Compound & Space group & System & Theory & Remark & Result & measured \\
\hline
Ga5AlN6 & R3, no. 146 & - & r2SCAN & doubtful: it includes the strain energy of another functional's geometry & formation energy per atom -0.84 eV per atom & - \\
InGaAsBi & Pmm2, no. 25 & - & PET-OMAD-S (machine-learned potential) & without LO-TO splitting & ω_max(Γ) 209 1/cm & - \\
TaW2Mo3 & Pm, no. 6 & +0.75% uniaxial strain along [100] & PBEsol & - & unit cell dimension a 2.764 Å; length of lattice vector b 4.453 Å; unit-cell parameter c 7.728 Å; ρ 14.61 g/cm^3; ⟨dNN⟩ 2.704 Å; smallest first-neighbour distance of molybdenum 2.679 Å & - \\
ordered Ga0.5Sc0.5N & P3m1, no. 156 & - & vdW-DF2 & doubtful: it includes the strain energy of another functional's geometry & formation energy per atom -1.00 eV per atom & - \\
Ba2InReO6 & Fm-3m & - & vdW-DF-C09 & - & electronic density of states near the Fermi level (within about 0.2 eV) 0.406 states/eV per atom; spin polarization near the Fermi level 99.39 %; max. atomic spin moment ms 1.339 μB & - \\
B2 ruthenium aluminide & - & -0.75% biaxial strain in the (111) plane & PET-MAD-S 1.6 (machine-learned potential) & - & average volume per atom 13.1 Å3/atom & unstrained RuAl (Pm-3m): volume 13.39 Å³/atom (diffraction) \\
β-magnesium arsenide & - & - & r2SCAN & - & average volume per atom 21.1 Å3/atom & Mg3As2 (Pn-3m): volume 22.70 Å³/atom (diffraction) \\
In2Ga3N5 & R3m & - & LDA & - & calculated energy gap 0.27 eV & In2Ga3N5 (alloy, P63mc): band gap 2.05 eV (film, optical transmission) \\
TiWO5 & Amm2, no. 38 & -3% biaxial strain in the (100) plane & vdW-DF & - & calculated energy gap 0.00 eV & - \\
Ba2La2MnO6 & I4/mmm, no. 139 & -0.5% uniaxial strain along [110] & PBEsol & - & mean transverse strain ε_trans 0.185 % & - \\
Ca2TiVO6 & P4/mmm, no. 123 & at 6 GPa & PBE & doubtful & magnetization M 0.05 Bohr magnetons per atom & - \\
molybdenum diselenide & - & two-dimensional structure, +1% uniaxial strain along a shortest lattice vector, other dimensions held & PBE & without LO-TO splitting & ω_max(Γ) 343 1/cm & - \\
orthorhombic lanthanum scandate & - & +2% biaxial strain in the (001) plane & r2SCAN & - & calculated energy gap 4.52 eV & unstrained LaScO3 (Pnma): band gap 6.0 eV (onset of optical conductivity) \\
mercury sulfide & P63mc, no. 186 & - & Stillinger-Weber (force field) & - & softest optical mode frequency at q = 0 (negative if unstable) 38.08 1/cm & - \\
Li2CdZnP2 & R3m, no. 160 & - & GW (G0W0 from PBE) & - & calculated energy gap 1.66 eV & - \\
double perovskite Cs2AgSbBr6 & Fm-3m & - & PBE+D3 & - & calculated smallest direct gap 1.944 eV & - \\
TaWS3Se & P3m1, no. 156 & - & PBE+D3(BJ) & - & average volume per atom 18.7 Å3/atom & - \\
γ-CuBr & F-43m & +3% biaxial strain in the (001) plane, other dimensions held & PBEsol & without LO-TO splitting & ω_max(Γ) 119 1/cm & unstrained CuBr (F-43m): highest zone-centre phonon 138 cm⁻¹ (single crystal, 80 K, Raman) \\
iridium ditelluride & C2/m, no. 12 & +2% biaxial strain in the (001) plane & PBEsol & - & electronic density of states near the Fermi level (within about 0.2 eV) 0.194 states/eV per atom; strain-induced change in total energy 11.40 meV/atom; average of the two in-plane principal stresses (tension taken as positive) 3.850 GPa & - \\
Ag2MgGeS4 & Aem2, no. 39 & - & HSE06 & doubtful: it includes the strain energy of another functional's geometry & ΔE relative to the I-4 configuration 11.65 meV/atom & - \\
ordered ScCl1.5Br1.5 & Pm, no. 6 & - & PBEsol & doubtful & electron effective mass m* 1.28 mₑ & - \\
InGaAl2N4 & P3m1, no. 156 & - & PBE & - & average volume per atom 12.2 Å3/atom & - \\
PtAsF & - & two-dimensional structure, +3% uniaxial strain in its plane, at right angles to a shortest lattice vector, other dimensions held & LDA & - & calculated energy gap 1.80 eV & - \\
MgCdTi4O8 & F-43m & on the lattice of MgNiTi4O8 & PBEsol & - & magnetization M 0.09 Bohr magnetons per atom & - \\
rock-salt tin telluride & Fm-3m, no. 225 & - & r2SCAN & - & formation energy per atom -0.26 eV per atom & formation enthalpy -61.3 kJ/mol (298 K) \\
Ru3Co & P-6m2 & - & PBEsol & doubtful & magnetization M 0.00 Bohr magnetons per atom & - \\
HgTe & P3221 & +0.75% biaxial strain in the (0001) plane & r2SCAN & without LO-TO splitting & ω_max(Γ) 178 1/cm & HgTe (zinc blende, F-43m): highest zone-centre phonon 116 cm⁻¹ (film, 1.5 K, resonant Raman scattering) \\
ordered Sn0.25Si0.75C & P-43m, no. 215 & +0.5% biaxial strain in the (111) plane & GFN1-xTB (tight binding) & - & strain-induced change in total energy 0.794 meV/atom; average of the two in-plane principal stresses (tension taken as positive) 2.163 GPa & - \\
β-silicon nitride & P63/m, no. 176 & - & HSE06@PBE & - & calculated energy gap 5.79 eV & Si3N4 (amorphous): band gap 5.0 eV (298 K) \\
SnPbHf2O6 & Amm2 & +2% biaxial strain in the (010) plane, other dimensions held & LDA & - & electron effective mass m* 0.36 mₑ & - \\
titanium & Im-3m, no. 229 & - & LDA & doubtful: the cell is unstable against strain in DFT & second-order elastic constant C11 110.9 GPa; second-order elastic constant C12 126.7 GPa; second-order elastic constant C44 33.89 GPa & - \\
Sr2MnReO6 & Fm-3m & - & PBE & doubtful & magnetization M 0.13 Bohr magnetons per atom & Sr2MnReO6 (double perovskite, P21/c): saturation moment per atom 0.28 μB (4.2 K, at 5 T) \\